DFT results

Task: estimate the DFT (LDA) result for a neutral O interstitial in In5GaP4As2 (P3m1) (36-atom cell, from the pure elements) (remark: doubtful: it includes the strain energy of another functional's geometry).
Answer: formation enthalpy -1.81 eV

Task: estimate the hybrid DFT (HSE06) result for Ag2BiSbSe4 (Imma).
Answer: calculated Eg (direct) 1.455 eV

Task: estimate the r2SCAN+rVV10 result for the (110) surface of Ir4NiRu4 (I4/mmm) (t_film = 11.3 Å).
Answer: specific surface energy 3.88 J m-2

Task: estimate the r2SCAN+SOC result for S2Te5Zn7 (R3m) (remark: doubtful: it includes the strain energy of another functional's geometry).
Answer: enthalpy of formation -0.62 eV atom⁻¹

Task: estimate the hybrid DFT (HSE06) result for the (110) surface of CGaTi3 (C2/m) (t_film = 8.9 Å) (remark: doubtful: it includes the strain energy of another functional's geometry).
Answer: specific surface energy 2.59 J m-2

Task: estimate the DFT (PBEsol) result for U3Pd2PtIn3 (P-6).
Answer: enthalpy of formation -0.22 eV atom⁻¹

Q: What does vdW-DF-cx give for SeZr (Cmcm)?
A: The average volume per atom is 19.8 A^3/atom.

Q: What does DFT (r2SCAN) give for Ge_Ga in CdGaSSb (R3m) (1 out of 7)?
A: The cell parameter a is 4.254 angstrom, the unit-cell edge length c is 20.96 angstrom, the ⟨dNN⟩ (dopant site, 4-fold coordination) is 2.591 angstrom and the relative change in mean atomic volume is 0.885 %.

Q: What does vdW-DF2 give for the (110) surface of AlGa4Ni5 (P4/mmm) (t_film = 8.2 Å) (remark: doubtful: it includes the strain energy of another functional's geometry)?
A: The specific surface energy is 0.45 J m-2.

Q: What does PET-OMat-S (machine-learned potential) give for BiNa3 (P-3c1)?
A: The enthalpy of formation is -0.37 eV atom⁻¹.
As measured, BiNa3 (P63/mmc) has a formation enthalpy of -190.5 kJ/mol.

Task: estimate the hybrid DFT (HSE06) result for Ca_Te^0 in CaSrTe4 (P4/nbm) (24 atoms per supercell).
Answer: calculated largest eigenvalue gap in the neighborhood of the Fermi level 0.987 eV and calculated HOMO-LUMO energy gap ΔEHL 0.987 eV

Q: What does DFT (LDA) give for As4Hf4IrRh3 (P-43m)?
A: The electron effective mass is 0.12 m_0.

Task: estimate the DFT (PBEsol) result for the (11-20) surface of I2KTl (R-3m) (t_film = 7.4 Å).
Answer: ionization potential 4.94 eV

Q: What does r2SCAN+D3(BJ)-ATM give for P_C (site 1 of 2) in C2GeSi11 (R3m) (1 out of 6)?
A: The near-Fermi-level density of states (DOS, window half-width ≈ 0.4 eV) is 0.108 states/eV per atom.

Task: estimate the DFT (r2SCAN) result for Ti substituting for Mg (site 2 of 2) in Mg3V2O8 (Cmce) (1 in 6).
Answer: ΔE_sub 0.08 eV

Q: What does hybrid DFT (HSE06) give for the (110) surface of Co5Pt4 (I4/mmm) (11.1 Å film) (remark: doubtful: the cells may be in different spin or electronic states, so their differences needn't come from the stated change)?
A: The near-Fermi-level density of states (DOS, window half-width ≈ 0.2 eV) is 0.335 states/eV per atom and the spin polarization near the Fermi level is -29.79 %.

Task: estimate the hybrid DFT (HSE06) result for V_La^0 in La2RuZn3 (R-3m) (24-atom host supercell, chemical potentials taken from the elemental phases) (remark: doubtful: it includes the strain energy of another functional's geometry).
Answer: formation enthalpy 0.74 eV

Q: What does DFT (PBEsol) give for the (11-20) surface of AsBa2GaPt6 (R-3m) (t_film = 10.0 Å)?
A: The calculated E_gap is 0.00 eV.

Task: estimate the r2SCAN+SOC result for RhAl6Ge2 (P-62m).
Answer: average volume per atom 16.4 A^3/atom

Q: What does HSE06+D3(BJ) give for an atomically thin sheet of 2×2×2 charge-density-wave Se2Ti (number of layers: 2) (remark: doubtful)?
A: The calculated E_gap is 0.29 eV.
As measured, Se2Ti (P-3c1) has a band gap of 0.09 eV (film, 3 layers, 10 K, ARPES).

Q: What does WC give for a (001)-cut slab of BrSbSr2 (thickness ≈ 10 Å, indexed as {100} in the underlying cubic cell, Bi substituted for the outermost Sb)?
A: The electron affinity (EA) is 2.91 eV.

Task: estimate the hybrid DFT (HSE06) result for the (11-20) surface of AgLaPb (P63mc) (t_film = 9.7 Å).
Answer: calculated E_gap 0.00 eV

Task: estimate the PET-OMat-S (machine-learned potential) result for V_U^0 in Mn4P2U (P42/mnm) (28-atom host supercell, chemical potentials taken from the elemental phases).
Answer: formation enthalpy 3.36 eV

Q: What does hybrid DFT (HSE06) give for the (110) surface of Pd3Te2 (Cmcm) (t_film = 3.7 Å) (remark: doubtful)?
A: The near-Fermi-level density of states (DOS, window half-width ≈ 0.2 eV) is 0.365 states/eV per atom.